Simulation summary

crystal, symmetry, case, experiment, theory, remark, result
silicon(IV) oxide, "Fd3̄m, #227", -, volume 15.04 Å³/atom (diffraction), r²SCAN, -, volume per atom 16.9 Å3/atom
InSiSe₃, "C2/m, #12", "(001) slab, terminated by Se over Si, from the bulk band edges", -, r2SCAN+rVV10, -, electron affinity 4.49 eV
MgZn₃Se₄, "P4̄3m, #215", Li_Mg center, -, r2SCAN with HSE06 band edges, further charges may be stable, emission bandwidth at 300 K for electron capture by a center of charge 0 0.37 eV
sodium lutetium sulfide, "R3̄m, #166", Naᵢ center, -, HSE, -, ε(+1/0) − E_v 3.23 eV; donor ionization energy (+1/0) 0.05 eV
Sr3Ru2O7, Ccce, "(110) surface, ending in O (out of SrO2) over SrO (out of SrO2) and O", -, r²SCAN, -, site-projected magnetic moment of the outermost Ru atoms 1.08 μB
Ba3Bi2Se6, C2/m, "Se vacancy, site 4i at 0.19 0 0.25", -, r2SCAN+rVV10 with HSE06 band edges, further charges may be stable, ε(+2/+1) − E_v 1.23 eV; E_c − ε(+2/+1) 0.01 eV; ε(+1/0) − E_v 1.23 eV; donor ionization energy (+1/0) 0.00 eV
monoclinic zirconium oxide, -, Ti_Zr–Oᵢ, -, HSE, the host may rearrange around Ti_Zr–O_i(-3), ε(−2/−3) − E_v 4.01 eV; E_c − ε(−2/−3) 1.20 eV
MgZnSi₂As₄, "I4̄, #82", "(001) slab, terminated by a half-occupied layer of MgSi over 2 As", -, r²SCAN, -, mean E_surf 0.98 J/m^2; empty surface state depth below E_C 0.52 eV; average isotropic surface stress (positive = tensile) 1.4 N/m